C16H12N2O8PtS4 (space group P-1); HSE06+D3(BJ) (remark: doubtful: the cell isn't fully relaxed); mean atomic volume 11.3 Å^3/atom; vs measured: volume 11.49 Å³/atom (173 K, diffraction)